First-principles data

K3NpSi2O8 [C2/m] was studied in DFT-r2SCAN, where its cell volume per atom equals 15.2 Å3/atom.

Within DFT-r2SCAN, hexagonal Na6CaO4 [No. 186] is found to have a cell volume per atom of 14.5 Å3/atom.

Within DFT-r2SCAN, tetragonal HfCu4Zn4 [No. 139] is found to have a cell volume per atom of 13.7 Å3/atom.

Within r2SCAN+rVV10, C2H8NBr [P21/m] is found to have a cell volume per atom of 9.3 Å3/atom.

Within r2SCAN+rVV10, orthorhombic Ba2BiSb [No. 38] is found to have a cell volume per atom of 40.6 Å3/atom.

NaScVCl6 [P-31c] was studied in r2SCAN+U, where its cell volume per atom equals 24.2 Å3/atom.

Within r2SCAN+U, orthorhombic Mn2O(PO4) [No. 58] is found to have a cell volume per atom of 13.1 Å3/atom.

tetragonal ordered Ba0.5Ca0.5Au [No. 123] was studied in DFT-r2SCAN, where its cell volume per atom equals 27.4 Å3/atom.

Within DFT-r2SCAN, orthorhombic Sc4GaGeN [No. 63] is found to have a cell volume per atom of 18.5 Å3/atom.

Within DFT-r2SCAN, tetragonal CrAl8 [No. 139] is found to have a cell volume per atom of 15.6 Å3/atom.

Within DFT-r2SCAN, Sc3In7 [C2/m] is found to have a cell volume per atom of 22.7 Å3/atom.

Within DFT-r2SCAN, BaCuS2 [P4/nmm] is found to have a cell volume per atom of 22.7 Å3/atom.

monoclinic Hf2Ta3Si4 [No. 14] was studied in DFT-r2SCAN, where its cell volume per atom equals 16.2 Å3/atom.

Within DFT-r2SCAN, La6Ru2Sn [C2/m] is found to have a cell volume per atom of 29.4 Å3/atom.

Within DFT-r2SCAN, orthorhombic Ca6ZnGa5 [No. 65] is found to have a cell volume per atom of 24.3 Å3/atom.

Within DFT-r2SCAN, Sc3PdAuIn3 [P-6] is found to have a cell volume per atom of 20.7 Å3/atom.

Within r2SCAN+rVV10, monoclinic Sr2AgSb2 [No. 12] is found to have a cell volume per atom of 31.1 Å3/atom.

Within r2SCAN+rVV10, CsBiZn2Cl8 [R-3] is found to have a cell volume per atom of 27.4 Å3/atom.

tetragonal SrLaBi [No. 139] was studied in r2SCAN+rVV10, where its cell volume per atom equals 36.1 Å3/atom.

monoclinic KTaS5 [No. 14] was studied in DFT-r2SCAN, where its cell volume per atom equals 23.9 Å3/atom. When it is measured, the volume is 23.05 Å³/atom (diffraction).

Within DFT-r2SCAN, tetragonal Cs3RhF7 [No. 127] is found to have a cell volume per atom of 20.3 Å3/atom.

tetragonal LuPt2Si2 [No. 139] was studied in DFT-r2SCAN, where its cell volume per atom equals 16.7 Å3/atom. Experimentally, LuPt2Si2 (I4/mmm) has a volume of 16.67 Å³/atom (diffraction).

orthorhombic La2NiScSe5 [No. 36] was studied in DFT-r2SCAN, where its cell volume per atom equals 23.7 Å3/atom.

Within DFT-r2SCAN, tetragonal K2BP2O8 [No. 122] is found to have a cell volume per atom of 14.7 Å3/atom.